DFT results

Compound	Symmetry	Theory	Longitudinal speed of sound [km/s]	Transverse speed of sound [km/s]	Debye temperature [K]	expt.
cerium hexaboride	Pm-3m, no. 221	PBE	8.19	4.94	727	Debye temperature = 390 K
alpha-cesium chloride	Pm-3m, no. 221	optB88-vdW	2.99	1.72	174	longitudinal speed of sound = 2.839 km/s (CsCl structure, polycrystal, derived from elastic constants and density, VRH average), transverse speed of sound = 1.576 km/s (CsCl type, 293 K, Hill average from single-crystal constants, ultrasonic pulse), Debye temperature = 166 K
fcc silver	-	OFR2	3.88	1.73	224	longitudinal speed of sound = 3640 m/s (fcc, 293 K), transverse speed of sound = 1.61 km/s (polycrystal, 295 K), Debye temperature = 226 K (from elastic constants, T to 0 K)
full-Heusler SnNbNi2	-	optB88-vdW	4.88	1.93	252	Debye temperature = 208 K (Heusler)
Ni3TeO6	R3	rVV10	6.52	3.39	511	-
palladium silicide	P-62m, no. 189	vdW-DF3-opt2	5.24	2.36	319	Debye temperature = 337 K (calorimetric, low-temperature specific heat)
europium oxysulfate	C2/c, no. 15	AM05	5.00	2.52	362	Debye temperature = 360 K (powder, calorimetric, common value for Y, La, Eu compounds, ±50 K)
barium-I	-	revTPSS	2.12	1.27	101	longitudinal speed of sound = 2080 m/s, or 2.08 km/s (295 K), transverse speed of sound = 1.28 km/s, Debye temperature = 110 K (bcc)
fluorite-type cobalt disilicide	-	BLYP	6.87	3.46	482	Debye temperature = 510 K
Bi2Ca	Cmcm, no. 63	r2SCAN+rVV10	2.88	1.54	162	Debye temperature = 157 K (orthorhombic ZrSi2 type, single crystal, calorimetric, low-temperature specific heat in 500 Oe)
Mg2Si	Fm-3m	LAK	8.18	5.23	620	Debye temperature = 578 K (from elastic constants, from measured elastic constants)
cadmium silicon phosphide	I-42d, no. 122	MS2	5.97	3.26	389	Debye temperature = 282 K (chalcopyrite)
hcp zinc	-	optB88-vdW	3.88	2.21	274	longitudinal speed of sound = 4.17 km/s (plate (bulk) velocity), transverse speed of sound = 2400 m/s, Debye temperature = 308 K (calorimetric, from low-temperature heat capacity)
A15 IrTi3	-	PBEsol	4.63	1.16	158	Debye temperature = 238 K (A15)
NdGaO3	Pnma	revPBE	5.92	3.20	459	Debye temperature = 514.2 K (77 K, from elastic constants, ultrasonic elastic constants)
hexagonal close-packed osmium	-	LAK	5.87	3.49	474	longitudinal speed of sound = 5750 m/s (polycrystal, 293 K), transverse speed of sound = 3340 m/s, or 3.34 km/s (hcp), Debye temperature = 500 K (hexagonal)
CsCl-type thallium bromide	-	optB86b-vdW	2.31	1.22	129	longitudinal speed of sound = 2.13 km/s (298 K), transverse speed of sound = 1.096 km/s (CsCl type, single crystal, 298 K, Hill average of single-crystal constants, ultrasonic pulse), Debye temperature = 115 K
B2 CdTm	-	vdW-DF3-opt2	3.32	1.75	196	-
niobium iron antimonide half-Heusler	-	r2SCAN	5.87	3.21	409	Debye temperature = 375 K (polycrystal, calorimetric, C/T vs T² fit below 11 K)
chalcopyrite copper gallium diselenide	-	rev-vdW-DF2	4.30	2.26	265	Debye temperature = 275 K (chalcopyrite)
diamond-cubic germanium	-	vdW-DF3-opt2	4.90	3.00	343	longitudinal speed of sound = 5400 m/s, transverse speed of sound = 3.26 km/s, Debye temperature = 374 K
zirconium silicon sulfide	P4/nmm, no. 129	MS2	7.37	4.45	569	-
δ-hafnium nitride	-	MS2	6.06	3.42	494	Debye temperature = 421 K (calorimetric)
AlTi2C MAX phase	-	BEEF-vdW	8.55	5.36	730	longitudinal speed of sound = 8.59 km/s (polycrystal, resonant ultrasound spectroscopy), transverse speed of sound = 5400 m/s (211 MAX phase), Debye temperature = 732 K (polycrystal, from elastic constants, ultrasonic speeds of sound)
cobalt phosphorus trisulfide	C2/m, no. 12	vdW-DF-cx	4.29	2.25	253	-
herzenbergite (tin monosulfide)	-	RPBE	1.98	1.30	123	longitudinal speed of sound = 3715 m/s (ultrasonic pulse echo), transverse speed of sound = 1.701 km/s (ultrasonic pulse echo), Debye temperature = 270 K (orthorhombic, 80 K)
potassium fluoride	Fm-3m, no. 225	revPBE	4.33	2.52	300	longitudinal speed of sound = 4.651 km/s (rock salt, 298 K, Hill average of single-crystal constants, ultrasonic pulse), transverse speed of sound = 2.587 km/s (298 K), Debye temperature = 335 K
cubic barium stannate	Pm-3m, no. 221	PBE	6.04	3.58	483	longitudinal speed of sound = 6.37 km/s (at 95% of full density, at room temperature, by ultrasonic pulse-echo, on a polycrystal), transverse speed of sound = 3.814 km/s (polycrystal, 95% dense, ultrasonic pulse-echo), Debye temperature = 497 K (single crystal, calorimetric, flux-grown, undoped)
ThCr2Si2-type Pd2LaAs2	-	PBEsol	4.47	2.21	276	Debye temperature = 261 K (calorimetric, low-temperature specific heat)
rock-salt niobium carbide	-	BLYP	8.37	5.00	724	Debye temperature = 790 K (calorimetric, T³ term of the low-temperature heat capacity)
RhHf	Pm-3m, no. 221	r2SCAN	4.01	1.21	138	RhHf (phase not stated): Debye temperature = 270 K (calorimetric, annealed 3 h at 1600 °C, low-temperature specific heat)
β-silicon carbide	-	rVV10	12.1	7.76	1145	longitudinal speed of sound = 11.2 km/s (cubic), Debye temperature = 1200 K (3C, quoted as acoustic-phonon Debye temperature, approximate); SiC (phase not stated): transverse speed of sound = 7.54 km/s (ceramic, armour-grade tile, density 3.152 g/cm3, ultrasonic)